Calculated properties

When Mn5GeSi2 (Cmcm) is calculated with r2SCAN, the density is 6.42 g cm⁻³, the decomposition energy (negative if stable) is 4 meV/atom, the cohesive energy Ec is 3.98 eV/atom and the total density of states (TDOS) at EF is 0.33 per eV per atom. When Pt2CdSb (Pbcm) is calculated with HSE06 with spin-orbit coupling, the calculated energy gap is 0.00 eV. We ran r2SCAN+rVV10 on CdGaON (Pna2_1) and found that its formation enthalpy is -0.95 eV/atom. When the MnNi4Zn3(112) surface (P4/mmm) (slab: large) is calculated with r2SCAN, the ΔE_H* (r2SCAN) is -0.83 eV, the E_ads of CO (r2SCAN) is -1.859 eV and the r²SCAN adsorption energy difference ΔE_H − ΔE_CO is 1.03 eV. When substitutional N on the O site in BaGa(BO3)F2 (P6_3/m) is calculated with the study of a defect (r2SCAN, along one configuration coordinate), the HR factor of the defect is 18.8 and the acceptor-related photoluminescence bandwidth (room temperature) is 0.851 eV. We ran r2SCAN+rVV10 on Mg2MnF6 (P-31m) and found that its site magnetic moment (max.) is 4.29 μ_B, its magnetisation μ0M is 0.00 T and its energy change from FM to the most stable non-FM ordering is -1 meV per magnetic atom. When PrAgCd (Pnma) (spin-restricted) is calculated with r2SCAN, the density is 8.09 g cm⁻³ and the total density of states (TDOS) at EF is 0.581 per eV per atom. We ran r2SCAN on Hf5MnSb2 (I4/mcm) (remark: the magnetic order is undecided) and found that its site magnetic moment (max.) is 2.62 μ_B, its magnetisation μ0M is 0.13 T, its magnitude of the spin polarisation of the Fermi-level density of states is 29 % and its energy change from FM to the most stable non-FM ordering is 2 meV per magnetic atom. We ran r2SCAN on Mg3ZnO4 (R-3m) and found that its volume is 9.4 Å³ per atom. We ran r2SCAN on Al3BC3 (P6_3/mmc) and found that its modulus of rigidity is 62 GPa and its Young's modulus is 166 GPa. In the lab, Al3BC3 (phase not stated) shows a shear modulus of 64 GPa (ceramic) and a Young's modulus of 163 GPa (ceramic). When Ti16MnC8As7 (P-6m2) (spin-restricted) is calculated with r2SCAN, the calculated energy gap is 0.00 eV. When Nb on Si's site in BeCdSi2P4 (I-4) is calculated with the study of a defect in HSE06 (with r2SCAN's lattice and size correction), the HSE06 defect acceptor level above the VBM is 1.37 eV, the deepest defect transition level measured from the nearer of the VBM and CBM (HSE06) is 0.69 eV and the niobium donor binding energy below the conduction band edge with the HSE06 hybrid functional is 1.38 eV. When LiCu11(PO4)4 (Cm) is calculated with r2SCANh, the density is 4.96 g cm⁻³ and the decomposition energy (negative if stable) is 92 meV/atom. We ran PBEsol, harmonic on Sc2Tc3Si4 (P2_1/c) and found that its softest optical mode frequency at q = 0 in GGA-PBEsol (negative if unstable) is 17 cm⁻¹, its highest zone-centre vibrational frequency in PBEsol neglecting LO–TO splitting is 452 cm⁻¹, its PBEsol frequency of the softest cell-doubling mode (negative values denote imaginary modes) is -44 cm⁻¹, its largest imaginary phonon frequency from PBEsol (shown as negative, 0 if none) is -44 cm⁻¹ and its ω_max (PBEsol phonons) is 452 cm⁻¹. We ran r2SCAN+rVV10 on Ag2HgGeSeS3 (Pc) and found that its bulk modulus B0 is 46 GPa. When the (10-14) surface of La2O (R-3m) is calculated with r2SCAN, the γ_surf is 0.64 J m-2. When CdCN2 (R-3m) (start: r²SCAN) is calculated with G0W0@r2SCAN, the minimum direct gap from r²SCAN-based G₀W₀ is 4.22 eV and the energy difference between the lowest direct and fundamental quasiparticle gaps (G₀W₀, r²SCAN starting point) is 0.00 eV. When Ca2FeMoO6 (P2_1/c) is calculated with r2SCAN+U, the magnetization M is 0.40 μ_B/atom. As measured, it has a saturation moment per atom of 0.36 μB (B-site ordered monoclinic double perovskite, ceramic, 5 K, SQUID magnetometry). When Ba8La15LuO32 (R-3m) is calculated with HSE06, the calculated energy gap is 4.79 eV. When AgHg2InSe4 (Cm) is calculated with HSE06, the calculated smallest direct band-gap energy Eg,dir is 0.21 eV and the calculated electronic band gap Eg with SOC included is 0.19 eV. When the (010) surface of HfFeAl (Amm2) (slab: large) is calculated with r2SCAN, the ΔE_F* (r2SCAN) is -2.478 eV. When the Ta2Nb3(105) surface (I4/mmm) is calculated with r2SCAN, the vacuum work function is 4.67 eV. When La15Cu16ScO48 (R3) is calculated with r2SCAN+U, the bulk modulus B0 is 171 GPa. We ran vdW-DF3-opt2 on DySiO (R-3m) (remark: 4f moments left out) and found that its magnetization M is 0.00 μ_B/atom. When Cu2HgSnSeS3 (Cm) is calculated with r2SCANh, the calculated energy gap is 0.54 eV. We ran r2SCAN on LaPd2Au4 (I4/mmm) and found that its modulus of rigidity is 35 GPa and its Young's modulus is 97 GPa. We ran PBEsol on Hf2VAl3 (R-3m) and found that its formation enthalpy is -0.37 eV/atom. We ran r2SCAN on Ru15GeB24 (P3m1) and found that its bulk modulus B0 is 299 GPa. When Cu6Zn3Ga (P2_1/m) is calculated with r2SCAN, the volume is 12.3 Å³ per atom. When the Sc5Ru3(11-22) surface (P6_3/mcm) is calculated with r2SCAN, the vacuum work function is 3.50 eV. When HoTh2Si2 (P4/mbm) is calculated with r2SCAN, the formation enthalpy is -0.72 eV/atom. When the NdPdSb(10-12) surface (P6_3/mmc) is calculated with r2SCAN, the vacuum work function is 3.45 eV.